CdHg2S3 (space group Cc, monoclinic) by HSE06 => E_form -0.42 eV per atom
Ga2BiSb (space group I-42d) by Meep, on r2SCAN+rVV10 => extinction ratio of the wire grid at 193 nm 10.1 dB, pass-axis transmittance of the wire grid at 193 nm 28 %
Ba3Fe3SbSi2O14 (space group P321) by r2SCAN => mass density 4.89 g/cc, ΔE vs. competing phases -9 meV per atom, cohesive energy per atom 5.64 eV per atom
TlHo3S (space group Pnma, orthorhombic) by r2SCAN+rVV10 (remark: 4f moments left out; the magnetic order is undecided) => net magnetization 0.15 Bohr magnetons per atom
Ti2Cu2La2Ba2O11 (space group P4/mmm, tetragonal) by r2SCAN => mass density 6.44 g/cc, ΔE vs. competing phases -18 meV per atom, cohesive energy per atom 6.13 eV per atom
Ni2ScSi3 (space group I4/mmm, tetragonal) by PBEsol => ρ(300 K) for 8 nm × 8 nm wire 29.6 μΩ-cm
rock-salt CaO (space group Fm-3m, cubic) by r2SCAN0 (remark: without LO-TO splitting) => maximum zone-center phonon frequency (no LO-TO splitting) 297 cm⁻¹; vs experimental value: highest zone-centre phonon = 311 cm⁻¹
Nb2SrKO6 (space group P4/mmm, tetragonal) by linear response in r2SCAN => electron-phonon coupling constant λ 0.19
Bi4Pt3Te2 (space group P31m, trigonal) by r2SCAN+rVV10 => net magnetization 0.00 Bohr magnetons per atom
Cd2MgSe3 (space group Imm2, orthorhombic) by r2SCAN => optical dielectric constant calculated with r2SCAN 5.53
Ag15Pd2Sr2 (space group R-3m, rhombohedral) by r2SCAN => minimum eigenvalue of the electron-phonon resistivity tensor ρ_e-ph at 300 K 6.86 μΩ-cm, electrical resistivity anisotropy ratio (max/min) 1.39, phonon-limited resistivity at 77 K from the Ziman formula (r2SCAN) 1.80 μΩ-cm, r2SCAN phonon-limited TCR at 300 K 0.343 % per K, r2SCAN Drude scattering time τ at 300 K 20.4 fs, ħω_p (r²SCAN) 5.33 eV
LaTaN3 (space group P21/c) by HSE06 => theoretical direct gap E_g^dir 1.54 eV
Nb3Sc2Si3 (space group Amm2, orthorhombic) by r2SCAN => V/N 17.3 Å³ per atom
SrSe (space group F-43m) by r2SCAN+rVV10 => E_form -2.01 eV per atom; vs experimental value: SrSe (Fm-3m): formation enthalpy = -385.8 kJ/mol (298 K)
Sc3Zr2Sb3 (space group P63/mcm) by r2SCAN+rVV10 => B_0 96 GPa
ordoñezite (ZnSb2O6) by r2SCAN => shear modulus G 96 GPa, E 249 GPa